DFT results

At the DFT-r2SCAN level, Mo<sub>3</sub>W<sub>4</sub> in C2/m (remark: doubtful: it includes the strain energy of another functional's geometry) shows an E<sub>f</sub> of 0.01 eV/atom. According to DFT-r2SCAN, SrAgSeBr in P4/nmm (remark: doubtful: it includes the strain energy of another functional's geometry) has an E<sub>f</sub> of -1.44 eV/atom. According to DFT-PBE, ordered Ge<sub>0.5</sub>Si<sub>0.5</sub>O<sub>2</sub> in Fmmm (remark: doubtful: it includes the strain energy of another functional's geometry) has an E<sub>f</sub> of -2.08 eV/atom. According to DFT-PBE, K2TaNbO6 in Fm-3m has an E<sub>f</sub> of -2.59 eV/atom. According to DFT-PBEsol, a nanosheet of Zr<sub>2</sub>As<sub>2</sub>ClBr has an E<sub>f</sub> of -1.03 eV/atom. At the SevenNet-l3i5 (machine-learned potential) level, gamma-MoC shows an E<sub>f</sub> of -0.19 eV/atom. Measurements on it find a formation enthalpy of -8.4 kJ/mol (simple hexagonal, 298 K). According to DFT-PBEsol, GaIn<sub>2</sub>As<sub>3</sub> in Imm2 has an E<sub>f</sub> of -0.23 eV/atom. At the DFT-PBEsol level, SnMgO<sub>2</sub> in P3m1 shows an E<sub>f</sub> of -1.80 eV/atom. At the DFT-PBE level, NbGe<sub>2</sub>Sb in R3m shows an E<sub>f</sub> of 0.14 eV/atom. According to PBE+D3(BJ), TiSnS<sub>2</sub>Se<sub>2</sub> in P3m1 has an E<sub>f</sub> of -0.64 eV/atom. According to SevenNet-l3i5 (machine-learned potential), GaCuSe<sub>2</sub> in P3m1 has an E<sub>f</sub> of -0.42 eV/atom. Measurements on GaCuSe2 (I-42d) find a formation enthalpy of -316.6 kJ/mol. According to rVV10, InGaSSe in P-6m2 (remark: doubtful: it includes the strain energy of another functional's geometry) has an E<sub>f</sub> of -0.56 eV/atom. At the DFT-PBEsol level, ordered Ga<sub>0.5</sub>Al<sub>0.5</sub>Sb in R3m shows an E<sub>f</sub> of -0.11 eV/atom. At the MACE-MPA-0 (machine-learned potential) level, PdCo<sub>2</sub>TiSi<sub>8</sub> in P4/mmm shows an E<sub>f</sub> of -0.34 eV/atom. At the DFT-r2SCAN level, Ni3Ag3Sn2 in Pmm2 (remark: doubtful: it includes the strain energy of another functional's geometry) shows an E<sub>f</sub> of 0.10 eV/atom. According to DFT-PBE, NiPtGeSi in Pm has an E<sub>f</sub> of -0.47 eV/atom. At the DFT-PBEsol level, Ga<sub>8</sub>P<sub>5</sub>As<sub>2</sub>Sb in R3m shows an E<sub>f</sub> of -0.31 eV/atom. According to RPBE+D3, ZnMg<sub>2</sub>O<sub>3</sub> in Immm (remark: doubtful: it includes the strain energy of another functional's geometry) has an E<sub>f</sub> of -2.21 eV/atom. At the AM05 level, TlVC₂ in R3m (remark: doubtful: it includes the strain energy of another functional's geometry) shows an E<sub>f</sub> of 1.01 eV/atom. According to PET-OMAD-S (machine-learned potential), B2 ZnY has an E<sub>f</sub> of -0.37 eV/atom. Measurements on it find a formation enthalpy of -89.7 kJ/mol (give or take 0.023, extrapolated from higher temperatures, at 298 K, from the vapour pressure of zinc). At the DFT-PBEsol level, Co<sub>8</sub>MoNb<sub>2</sub>Ta in R3m shows an E<sub>f</sub> of -0.17 eV/atom. At the DFT-PBE level, ZrMoN2 in P3m1 (remark: doubtful: it includes the strain energy of another functional's geometry) shows an E<sub>f</sub> of -0.82 eV/atom. According to r2SCAN+D3(BJ), AlCuO<sub>2</sub> in P4/mmm (remark: doubtful: it includes the strain energy of another functional's geometry) has an E<sub>f</sub> of -1.45 eV/atom. According to DFT-PBEsol, Al<sub>2</sub>NiTa in I4/mmm has an E<sub>f</sub> of -0.10 eV/atom.